formula	space group	case	theory	remark	result	experimental value
tetragonal Ba3Hf2Se7	No. 139	-	r²SCAN	-	enthalpy of formation -1.98 eV per atom	-
tetragonal carbon dioxide	No. 136	-	optB88-vdW	-	c33 16.73 GPa; c44 9.49 GPa; VRH Poisson's ratio 0.314	CO2 (Pa-3): Poisson's ratio = 0.26 (80 K)
SmIr3B	Pm-3m	+0.75% biaxial strain in the (001) plane	r²SCAN	-	total magnetic moment per atom 0.99 μB/atom	-
SrNiO3	P63mc	-	PBEsol	-	hole effective mass mh* harmonically averaged over directions 3.740 m₀; G_Hill 24.05 GPa; Young's modulus (Voigt–Reuss–Hill average) 65.80 GPa; c11 166.6 GPa; c12 52.50 GPa	-
orthorhombic AuTa4	No. 69	+0.8% biaxial strain in the (001) plane	r²SCAN	-	a-axis lattice constant 3.474 Å; cell parameter along the b axis 4.605 Å; cell parameter along the c axis 22.52 Å; ρ 16.97 g/cc; mean nearest-neighbour distance 2.824 Å; shortest Au–neighbor distance in the first coordination shell 2.849 Å	-
cubic GaMnPd2	No. 225	-	optB86b-vdW	-	volume 14.4 Å³ per atom	-
triclinic C9H7Bi3	No. 2	-	HSE06+D3(BJ)	doubtful: it includes the strain energy of another functional's geometry	enthalpy of formation 0.50 eV per atom	-
triclinic C20H13Br2As	No. 2	-	rVV10	-	lowest zone-centre optic mode frequency (negative when imaginary) 29.93 cm⁻¹	-
2H-CuO2Y	-	+2.4% biaxial strain in the (10-10) plane, other dimensions held	LAK	doubtful	hole effective mass mh* harmonically averaged over directions 4.045 m₀	-
monoclinic In2MgSe2Te2	No. 5	-	PET-MAD-S 1.6 (machine-learned potential)	-	lowest zone-centre optic mode frequency (negative when imaginary) 57.01 cm⁻¹	-
orthorhombic AlCa8CdMg6	No. 65	-	PBEsol	-	volume 28.8 Å³ per atom	-
hexagonal Al2Ga6Lu	No. 191	-	SevenNet-0 (machine-learned potential)	-	G_Hill 4.43 GPa; Young's modulus (Voigt–Reuss–Hill average) 12.99 GPa; c11 73.67 GPa; c12 71.89 GPa; c13 50.80 GPa; c33 76.92 GPa	-
IrNi2Si4	R-3m	-	r²SCAN	-	ρ 7.426 g/cc; mean nearest-neighbour distance 2.349 Å; a-axis lattice constant 3.631 Å; cell parameter along the c axis 24.79 Å; average distance from the Ir site to its 8 nearest neighbors 2.487 Å	-
orthorhombic Ni3SbSr4	No. 25	-	r²SCAN	-	volume 28.0 Å³ per atom	-
tetragonal As3Ga2In3Sb2	No. 119	-1.6% uniaxial strain along [100]	TM	doubtful: the cell isn't fully relaxed	σ (uniaxial, tension positive) -1.173 GPa	-
cubic CoV	No. 221	-	HSE06	-	total magnetic moment per atom 1.00 μB/atom	-
rhombohedral Cr2CuIO6	No. 146	-	r²SCAN	-	ρ 5.968 g/cc; mean nearest-neighbour distance 1.998 Å; a-axis lattice constant 5.304 Å; cell parameter along the c axis 13.37 Å; average distance from the Cr site to its 6 nearest neighbors 1.997 Å	-
zinc blende copper monobromide	-	-	GW (G₀W₀@PBE)	-	calculated lowest direct bandgap 1.025 eV	band gap = 3.0 eV
orthorhombic C4Si3Zr	No. 38	-	PBEsol	-	Debye temperature ΘD from the average sound velocity 672.2 K; hole effective mass mh* harmonically averaged over directions 1.250 m₀	-
orthorhombic CrPtTi2	No. 40	-	MACE-MPA-0 (machine-learned potential)	not the ground state	enthalpy of formation -0.52 eV per atom	-
monoclinic AsHgP	No. 5	-	r²SCAN	doubtful: it includes the strain energy of another functional's geometry	enthalpy of formation 0.12 eV per atom	-
cubic Pd2SbY	No. 225	-	r²SCAN	-	N(E) within ~0.2 eV of EF 0.260 states/eV per atom; Fermi velocity averaged over the Fermi surface 5.921 10⁵ m/s; c11 107.6 GPa; c12 119.7 GPa; c44 37.26 GPa	-
CdHfO3	I4/mcm	-	optPBE-vdW	-	volume 13.1 Å³ per atom	-
tetragonal FeNi4Pt4Ru	No. 99	-0.75% biaxial strain in the (110) plane	PBEsol	-	a-axis lattice constant 2.677 Å; cell parameter along the c axis 17.68 Å; ρ 15.37 g/cc; mean nearest-neighbour distance 2.553 Å; shortest Ru–neighbor distance in the first coordination shell 2.673 Å; longest Ru bond length in the first coordination shell 2.694 Å	-
RuCo3Ni3	R3m	+0.75% biaxial strain in the (0001) plane	r²SCAN	-	(0001) out-of-plane strain -0.424 %	-
monoclinic Ag2CdGeSe3Te	No. 8	+0.5% uniaxial strain along [100]	SOGGA	-	volume 26.6 Å³ per atom	-
rhombohedral BrEu2P	No. 166	-	r²SCAN	doubtful: the average over energy may be far from the value at the Fermi level itself, and can even change the other way	N(E) within ~0.2 eV of EF 1.840 states/eV per atom	-
CuAu-type In0.5Ga0.5P	-	+2.4% biaxial strain in the (001) plane	GFN1-xTB (tight binding)	-	volume 24.5 Å³ per atom	-
tetragonal lithium orthoantimonate	No. 139	-	r²SCAN	-	volume 9.1 Å³ per atom	Li3SbO4 (P2/c): volume = 9.49 Å³/atom (293 K, diffraction)
tetragonal CdF4Pb	No. 123	-	LDA+U	-	hole effective mass mh* harmonically averaged over directions 2.225 m₀	-
monoclinic Ba4PRh	No. 12	+1.6% biaxial strain in the (001) plane	PBEsol	-	N(E) within ~0.2 eV of EF 0.741 states/eV per atom; strain energy 1.221 meV per atom; avg. in-plane stress (+ = tension) 0.306 GPa	-
Mg3CdHf4Co6	Pm	-	r²SCAN	-	average Co-site bond length (first coordination sphere) 2.749 Å	-